{"formula": "monoclinic Hf₂Ti₄In₃", "sg": "C2/m, No. 12", "xc": "MS-B86bl", "remark": "doubtful: it includes the strain energy of another functional's geometry", "formation energy [eV/atom]": -0.2}
{"formula": "tetragonal magnesium acetylide", "sg": "P4₂/mnm, No. 136", "xc": "TPSSh", "calculated maximum bandgap in the neighbourhood of the Fermi energy [eV]": 3.458, "calculated energy separation between the highest filled and lowest empty states [eV]": 3.458}
{"formula": "HfSnS4", "sg": "C2/m", "case": "Ti substituting for Sn, 1 in 6", "xc": "optPBE-vdW", "remark": "doubtful: it includes the strain energy of another functional's geometry", "substitution energy [eV]": -3.0}
{"formula": "Pt5PdGe2Si", "sg": "Amm2", "case": "(010) surface, 22.8 Å film", "xc": "DFT (LDA)", "remark": "doubtful: it includes the strain energy of another functional's geometry", "surface energy [J/m^2]": 1.6}
{"formula": "full-Heusler ScPd₂Sn", "case": "(1 1 0) surface, thickness t = 11.5 Å", "xc": "r2SCAN-L", "N(E) within ~0.2 eV of EF [states/eV per atom]": 0.479}
{"formula": "orthorhombic copper metasilicate", "sg": "Pmma, No. 51", "case": "point defect As_{O} (2-fold site), sublattice concentration 1/24", "xc": "r2SCAN+rVV10", "remark": "not the ground state", "calculated maximum bandgap in the neighbourhood of the Fermi energy [eV]": 0.646, "calculated energy separation between the highest filled and lowest empty states [eV]": 0.646, "expt.": "undoped CuSiO3 (dehydrated dioptase, R-3): band gap = 3.52 eV (powder, 300 K, UV-VIS reflectance)"}
{"formula": "B2 IrAl", "sg": "Pm3̄m, No. 221", "case": "point defect Ti_{Al}, sublattice concentration 1/16", "xc": "vdW-DF-cx", "substitution energy [eV]": 0.1}
{"formula": "molybdenum ditelluride", "case": "point defect Al_{Mo} in a sheet, doped with 6.25% aluminum", "xc": "DFT (r2SCAN)", "electron affinity [eV]": 4.6}
{"formula": "Fe9Al15O32", "sg": "C2/m", "xc": "DFT (r2SCAN)", "remark": "not the ground state", "a [angstrom]": 10.09, "b-axis lattice constant [angstrom]": 5.720, "lattice constant c [angstrom]": 19.10, "lattice parameter β (conventional cell) [deg]": 100.1}
{"formula": "rhombohedral Cu₂Ni₃Ge₂", "sg": "R3̄m, No. 166", "case": "(101̄1) surface, thickness t = 10.1 Å", "xc": "r2SCAN+rVV10", "surface energy [J/m^2]": 2.2}
{"formula": "rhombohedral Ga₂SnI₆", "sg": "R3, No. 146", "case": "two-dimensional (2D) nanosheet, 1 monolayer", "xc": "HSE06+D3", "energy of cleavage [J/m^2]": 0.1}
{"formula": "MgScNi", "case": "film with its surfaces parallel to the (001) planes, about 8 Å thick, orientation given in the ordered crystal's axes, with zinc in place of the outermost magnesium", "xc": "PBEsol+DMFT", "largest lasting magnetic moment of any d shell in the paramagnetic regime [μB]": 0.050, "highest instantaneous on-site magnetic moment of the d electrons [μB]": 0.995, "quasiparticle mass renormalization": 1.061}
{"formula": "TiNi3Al4", "sg": "I4/mmm", "case": "(100) surface, 7.7 Å film", "xc": "DFT (r2SCAN)", "surface energy [J/m^2]": 1.8}
{"formula": "Ba₂LaO₃", "case": "film with its surfaces parallel to the (001) planes, about 12 Å thick, orientation given in the ordered crystal's axes, with calcium in place of the outermost barium", "xc": "MS-B86bl", "N(E) within ~0.2 eV of EF [states/eV per atom]": 0.355}
{"formula": "Li₂CdSb", "case": "film with its surfaces parallel to the (110) planes, with a thickness of about 7 Å", "xc": "hybrid DFT (HSE06)", "remark": "doubtful", "work function [eV]": 3.9}
{"formula": "triclinic In₆P₂As₃Sb", "sg": "P1, No. 1", "case": "point defect S_{P} (site 1 of 2), sublattice concentration 1/4", "xc": "hybrid DFT (HSE06)", "remark": "doubtful: it includes the strain energy of another functional's geometry", "substitution energy [eV]": 0.1}
{"formula": "trigonal ordered Cd₀.₂₅Zn₀.₇₅Se₀.₇₅Te₀.₂₅", "sg": "P3m1, No. 156", "case": "(112̄0) surface, thickness t = 4.1 Å", "xc": "hybrid DFT (HSE06)", "surface energy [J/m^2]": 0.2}
{"formula": "orthorhombic MgPdAu₆", "sg": "Fmmm, No. 69", "case": "(1 1 0) surface, thickness t = 11.7 Å", "xc": "EAM (force field)", "surface energy [J/m^2]": 0.9}
{"formula": "orthorhombic Ba₄Au₃Zn", "sg": "Pmm2, No. 25", "xc": "DFT (PBEsol)", "volume per atom [Å^3/atom]": 33}
{"formula": "TaPtS₂Se₂", "case": "two-dimensional (2D) nanosheet", "xc": "DFT (r2SCAN)", "remark": "doubtful", "work function [eV]": 4.8}
{"formula": "La2Ru2Al", "sg": "Immm", "xc": "DFT (r2SCAN)", "formation energy [eV/atom]": -0.4}
{"formula": "Cd3SeTe2", "sg": "P2", "xc": "hybrid DFT (HSE06)", "calculated maximum bandgap in the neighbourhood of the Fermi energy [eV]": 1.368, "calculated energy separation between the highest filled and lowest empty states [eV]": 1.368}
{"formula": "orthorhombic Ca₃Pt₃Cu", "sg": "Cmcm, No. 63", "case": "point defect Cᵢ×, 42-atom supercell, referenced to the pure elements", "xc": "GAM", "remark": "doubtful: it includes the strain energy of another functional's geometry", "defect formation enthalpy ΔHf [eV]": 2.5}
{"formula": "rhombohedral Mg₄Au₂Sn", "sg": "R3̄m, No. 166", "case": "point defect Pb_{Sn}, sublattice concentration 1/4", "xc": "OFR2", "remark": "doubtful: it includes the strain energy of another functional's geometry", "substitution energy [eV]": 0.2}